Computed values

DFT-PBEsol gives tetragonal SrTiO3 (space group I4/mcm) a density of 5.162 g/cm³, a mean distance to the nearest neighbour of 2.088 Å, a lattice constant a of 5.496 Å, a lattice constant c of 7.816 Å and a mean distance from the Sr site to its 8 nearest neighbours of 2.690 Å. When SrTiO3 (I4/mcm) is measured, a = 5.511, c = 7.796 Å (diffraction). When SrTiO3 (Pm-3m) is measured, the density is 5.12 g/cm³ (293 K).
DFT-PBE predicts that cubic NbO₃Sr (ε_biax = +1.2% in the (001) plane) has a density of 5.570 g/cm³, a mean distance to the nearest neighbour of 2.204 Å, a shortest distance from Sr to its first shell of neighbours of 2.879 Å, a longest distance from Sr to its first shell of neighbours of 2.907 Å and a strain normal to the (001) plane of -0.730 %.
DFT-PBEsol gives bcc Ta a density of 17.00 g/cm³ and a lattice constant a of 3.282 Å. As measured, it has a density of 16.7 g/cm³ and a = 3.3 Å (bcc, 298 K).
DFT-r2SCAN gives Cd₃Mg₄O₇ (space group R-3m) a density of 5.944 g/cm³, a mean distance to the nearest neighbour of 2.202 Å, a lattice constant a of 3.108 Å, a lattice constant c of 54.74 Å and a mean distance from the Cd site to its 6 nearest neighbours of 2.315 Å.
DFT-PBE gives Bi₃In₂Sb (space group P-6m2) a density of 8.356 g/cm³, a mean distance to the nearest neighbour of 3.177 Å, a lattice constant a of 4.316 Å, a lattice constant c of 12.05 Å and a mean distance from the Bi site to its 6 nearest neighbours of 3.201 Å.
DFT-PBEsol gives Hf₃N₄Ti (space group Pm-3m) a density of 12.05 g/cm³, a mean distance to the nearest neighbour of 2.225 Å, a lattice constant a of 4.450 Å and a mean distance from the Ti site to its 6 nearest neighbours of 2.225 Å.
DFT-PBEsol gives FHSr (space group F-43m) a density of 3.717 g/cm³, a mean distance to the nearest neighbour of 2.499 Å, a lattice constant a of 5.772 Å and a mean distance from the Sr site to its 8 nearest neighbours of 2.499 Å.
DFT-PBE predicts that Ag (space group Im-3m) has a density of 9.955 g/cm³, a mean distance to the nearest neighbour of 2.859 Å, a lattice constant a of 3.302 Å and a mean distance from the Ag site to its 8 nearest neighbours of 2.859 Å. Experimentally, Ag (cubic, Fm-3m) has a density of 10.49 g/cm³.
DFT-PBEsol predicts that C₂Mn₆SnZn (space group P4/mmm) has a density of 8.074 g/cm³, a mean distance to the nearest neighbour of 2.059 Å, a lattice constant a of 3.808 Å, a lattice constant c of 7.625 Å and a mean distance from the Sn site to its 12 nearest neighbours of 2.709 Å.
DFT-PBEsol gives AlN (space group F-43m) a density of 3.245 g/cm³, a mean distance to the nearest neighbour of 1.896 Å, a lattice constant a of 4.378 Å and a shortest distance from Al to another atom of 1.896 Å. Experiment gives AlN (F-43m) a = 4.38 Å (zincblende). Experiment gives AlN (P63mc) a density of 3.3 g/cm³ (ceramic, 99% purity).
DFT-r2SCAN gives rock-salt ClCs a density of 3.248 g/cm³, a mean distance to the nearest neighbour of 3.504 Å, a lattice constant a of 7.009 Å and a mean distance from the Cs site to its 6 nearest neighbours of 3.504 Å. In the lab, it shows a density of 3.23 g/cm³ (halite type, high-temperature phase) and a = 7.1 Å (β (B1), above 730 K).
DFT-PBEsol gives Bi3InN4 (space group I4/mmm) a density of 10.63 g/cm³, a mean distance to the nearest neighbour of 2.412 Å, a lattice constant a of 5.018 Å, a lattice constant c of 9.898 Å and a mean distance from the Bi site to its 6 nearest neighbours of 2.520 Å.
DFT-PBEsol gives Cs₂F₆Si (space group Fm-3m) a density of 3.920 g/cm³, a mean distance to the nearest neighbour of 2.033 Å, a lattice constant a of 8.841 Å and a mean distance from the Si site to its 6 nearest neighbours of 1.710 Å. In the lab, it shows a = 8.89 Å (K2PtCl6 type (J1_1)).
DFT-PBEsol gives O₅TaW (space group Amm2) a density of 7.818 g/cm³, a mean distance to the nearest neighbour of 1.918 Å, a lattice constant a of 3.830 Å, a lattice constant b of 3.814 Å, a lattice constant c of 12.93 Å and a mean distance from the Ta site to its 6 nearest neighbours of 1.993 Å.
DFT-PBEsol gives CrN₃TaW (space group P-6) a density of 12.28 g/cm³, a mean distance to the nearest neighbour of 2.039 Å, a lattice constant a of 5.050 Å, a lattice constant c of 2.809 Å and a mean distance from the Cr site to its 6 nearest neighbours of 2.081 Å.
DFT-r2SCAN gives CaO₆SrTa₂ (space group Imm2) a density of 7.614 g/cm³, a mean distance to the nearest neighbour of 2.120 Å, a lattice constant a of 5.654 Å, a lattice constant b of 7.949 Å, a lattice constant c of 5.683 Å and a mean distance from the Ta site to its 6 nearest neighbours of 2.025 Å.